First-principles data

Co2Si (Pnma) by PBEsol (remark: the magnetic order is undecided) -> largest atomic magnetic moment 0.29 μ_B, spontaneous magnetization 0.16 T, magnitude of the spin polarization at the Fermi level 25 %, FM stabilisation energy against the most favourable competing order 3 meV per magnetic atom
Si2O3Cl2 (P321, No. 150) by HSE06 -> calculated minimum direct band gap 7.38 eV
NaMn4AsTe3 (P4mm) by r2SCAN+rVV10 -> mass per unit volume 4.57 g/cm³, E_hull (compound itself excluded from the hull) 44 meV/atom, cohesive energy 3.42 eV/atom
TeI2 (P2_1/c, No. 14) by r2SCAN+rVV10 -> mean atomic volume 39.5 Å³ per atom
TlIn2AlF6 (I4/mmm) by r2SCAN -> mean atomic volume 17.5 Å³ per atom
Dy2CoTcO6 (P2_1/m, No. 11) by r2SCAN -> mean atomic volume 11.5 Å³ per atom
LuHO (F-43m, No. 216) by r2SCAN+rVV10 -> mean atomic volume 11.2 Å³ per atom
(S2Cl3)2(SO4) (C2, No. 5) by PBE+D3 -> calculated minimum direct band gap 2.09 eV
BaLa2I8 (C2/m, No. 12) by r2SCAN -> net magnetization 0.00 Bohr magnetons per atom
Li4Mn2AgAs3 (Imm2, No. 44), transition: Curie by r2SCAN fit to orders, Monte Carlo -> Curie temperature from energy mapping 361 K
MnCl3 (R-3) by r2SCAN+U -> largest atomic magnetic moment 4.23 μ_B, spontaneous magnetization 0.52 T, FM stabilisation energy against the most favourable competing order 45 meV per magnetic atom
Hf2FeP2 (P-3m1, No. 164) by r2SCAN+rVV10 -> net magnetization 0.00 Bohr magnetons per atom
CaAl2S4 (Pc, No. 7) by HSE06 -> calculated VBM–CBM gap 4.65 eV [lab value: CaAl2S4 (Fddd): optical gap = 4.83 eV (at 13 K, by optical absorption, on a single crystal)]
RbZn4As3 (R-3m, No. 166) by r2SCAN+rVV10 -> enthalpy of formation -0.36 eV/atom
Ti2TcSi (Fm-3m, No. 225) by r2SCAN -> mass per unit volume 6.36 g/cm³, E_hull (compound itself excluded from the hull) 206 meV/atom, cohesive energy 5.62 eV/atom, DOS at the Fermi level 0.90 per eV per atom
Li2MnSiO4 (Pmn21), double counting: following, kelvin: 600 by PBEsol+DMFT at 600 K -> proportion of states on the magnetic ions at the poorer edge of the DMFT band gap, defined as 0 if the gap is absent or set by a broad band 34 %, mean long-time local moment on manganese in dynamical mean-field theory 4.8 μ_B